Simulation summary

ordered InSe₀.₇₅S₀.₂₅, arsenic-on-selenium substitution (site 3 of 3) in a sheet, 1 in 12 | r²SCAN (remark: doubtful) | E_vac − E_CBM 5.54 eV
Sr₂SbSnP(010) surface (P2₁/m), 13.2 Å film | r2SCAN+SOC | E_vac − E_CBM 3.45 eV
Sc3SiSe, (100) film, about 15 Å thick (on the ordered crystal's own axes), with Fe for the outermost Sc | r²SCAN | density of states within about 0.2 eV of the Fermi energy 0.605 states/eV per atom | spin polarization near the Fermi level -5.00 % | largest on-site spin moment 2.354 μB
Ba₂Mg₂AsPH₂ (P31m) | mBEEF | electron band mass 0.49 m_e
Rb₂LiCoCl₆ (rubidium lithium cobalt chloride) (P-3m1), neutral chlorine vacancy, 30-atom cell | HSE06 | total magnetization of the cell 9 μB | largest on-site spin moment 2.985 μB
Fe-Co compound Fe₇Co (Pmmm), neutral iron vacancy (site 4 of 5), 32-atom cell, Co-rich | r²SCAN | energy of formation 2.29 eV
stannite Cu₂ZnSnSe₄, manganese-on-copper substitution, 1 in 8 | r2SCAN+rVV10 (remark: doubtful: the moment doesn't fit the electron count, so bands are partly filled on this k-mesh) | total magnetization of the cell 4.519 μB | largest on-site spin moment 4.332 μB
FrIBrCl (R3m) | r2SCAN+D4 | calculated widest DOS gap near the Fermi level EF 2.303 eV | calculated highest occupied to lowest unoccupied eigenvalue gap 2.303 eV
MgYPd₅P₂ (magnesium yttrium palladium phosphide) (P4/mmm) | WC | heat of formation -0.91 eV atom⁻¹
hcp Al (P63/mmc), (10-11) surface, 15.3 Å film | r²SCAN | density of states within about 0.2 eV of the Fermi energy 0.368 states/eV per atom
YAgS₂ (yttrium silver sulfide) (C2/m), (001) face, 12.2 Å film | LDA (remark: doubtful: it includes the strain energy of another functional's geometry) | surface formation energy 1.06 J m-2
NaCaCrH₆ (sodium calcium chromium hydride) (F-43m), zinc-on-chromium substitution, 1 in 4 | rVV10+SOC | total magnetization of the cell 9.999 μB | largest on-site spin moment 2.759 μB | maximum absolute local orbital moment 0.013 μB
TeI₄ (P-1), neutral iodine vacancy (site 4 of 4), 30-atom cell | HSE06+D3(BJ) | total magnetization of the cell 1 μB | largest on-site spin moment 0.371 μB
Hf6IrPt (Pm-3) | PBEsol | density of states within about 0.4 eV of the Fermi energy 1.052 states/eV per atom | mixing enthalpy with respect to Pm-3n Hf₃Pt and Pm-3n Hf₃Ir 2.059 meV atom⁻¹
Mg-Ni-Sn compound MgNiSn₂ (Cmmm), (100) face, 4.6 Å film | PBEsol+DMFT | largest local d moment surviving at long times in the paramagnet 0.037 μB | largest unscreened (instantaneous) d-shell local moment 0.903 μB | quasi-particle mass in units of the bare band mass 1.078
BaTiO₃ (barium titanium oxide) (C222₁), hydrogen-on-oxygen substitution (site 5 of 5), 1 in 18 | HSE06 | calculated widest DOS gap near the Fermi level EF 3.409 eV | calculated highest occupied to lowest unoccupied eigenvalue gap 0.000 eV [experiment: BaTiO3 (P4mm): band gap = 3.3 eV (n-type)]
zinc-blende AlAs (F-43m), bismuth-on-arsenic substitution, 12.5% Bi | HSE06 | cell length a 5.764 Å | ⟨dNN⟩ (dopant site, 4-fold coordination) 2.624 Å | volume change per atom 4.378 %
Sr-Ag-In compound SrAg₂In₅ (Immm), (100) face, 11.0 Å film | r²SCAN | surface formation energy 0.61 J m-2
In₄Ga₂AsSb₅ (P3m1), neutral antisite antimony on the indium sublattice (site 1 of 4), 36-atom cell | r²SCAN | average outward relaxation of the first-neighbor shell around the defect 0.133 Å | largest displacement magnitude among host-lattice atoms 0.237 Å
Ba-Ir-Pt-Ga compound BaIrPtGa₂ (P4/nmm) | optB88-vdW (remark: doubtful: it includes the strain energy of another functional's geometry) | heat of formation -0.71 eV atom⁻¹
Cs₂NaMnH₆ (cesium sodium manganese hydride) (P-3m1) | HSE06 (remark: doubtful) | electron band mass 1.21 m_e
ordered Sn₀.₅Ge₀.₅(001) surface (Pmma), 12.3 Å film, hydrogen-capped | LDA | valence band maximum below the vacuum level 4.56 eV
2H-TaS2 (P63/mmc), Hf substituting for Ta, 1 in 8 | rVV10 | substitution energy -0.62 eV
Pt-Mn compound PtMn (P4/mmm) | PBEsol | cell length a 2.746 Å | lattice constant c 3.689 Å [experiment: a = 2.726, c = 3.712 Å (diffraction)]
TaMo₄S₁₀ (tantalum molybdenum sulfide) (Cm), 2D slab, 2 layers | HSE06+D3(BJ) | work function Φ 6.10 eV
La-Pt-Sn compound La₂Pt₃Sn (P6₃/mmc) | r²SCAN | cell length a 4.538 Å | lattice constant c 16.36 Å
NiBiO₄ (nickel bismuth oxide) (I4₁md), (110) face, 4.7 Å film | HSE06 | calculated E_gap 1.84 eV
Rh-In compound RhIn₂ (Fm-3m), (311) face, 11.4 Å film | r2SCAN+SOC (remark: doubtful) | density of states within about 0.2 eV of the Fermi energy 0.537 states/eV per atom
CaIrCoSi₂ (calcium iridium cobalt silicide) (I-4m2), (100) face, 5.9 Å film | HSE06 (remark: doubtful: it includes the strain energy of another functional's geometry) | surface formation energy 2.01 J m-2
LaAlO₃ (lanthanum aluminum oxide) (C2/c), (001) face, 11.3 Å film | HSE06 (remark: doubtful: it includes the strain energy of another functional's geometry) | surface formation energy 0.68 J m-2
La-Ir-Pd compound La₂IrPd (P2₁/m) | PBEsol | density of states within about 0.2 eV of the Fermi energy 0.563 states/eV per atom
Ag-Zn-Sn compound Ag₆ZnSn₂ (Immm), (110) face, 5.7 Å film | HSE06 | calculated E_gap 0.00 eV